Compound & Space group & Method & Remark & Highest phonon wavenumber at q = 0 (without LO–TO splitting) [cm⁻¹] & experiment \\
\hline
PtLa$_{2}$SiO$_{6}$ & R$\bar{3}$ & MACE-MPA-0 (machine-learned potential) & without LO-TO splitting & 634 & - \\
HgCd$_{2}$STe$_{2}$ & P3m1 & DFT-PBE & without LO-TO splitting & 231 & - \\
MgZnO2 & P3m1 & PBEsol+D3 & without LO-TO splitting & 564 & - \\
Ge3Si & P2/m & DFT (r2SCAN) & without LO-TO splitting & 461 & - \\
cubic GaSb & - & DFT (LDA) & without LO-TO splitting & 229 & highest zone-centre phonon 226 cm⁻¹ (by Raman scattering, on a bulk sample) \\
Zr$_{6}$CN$_{5}$ & P$\bar{3}$m1 & PET-MAD-S 1.6 (machine-learned potential) & without LO-TO splitting & 556 & - \\
WMoS2Se2 & P-6m2 & rev-vdW-DF2 & without LO-TO splitting & 452 & - \\
Sr$_{6}$CN$_{2}$S & P4/mmm & SevenNet-0 (machine-learned potential) & without LO-TO splitting & 424 & - \\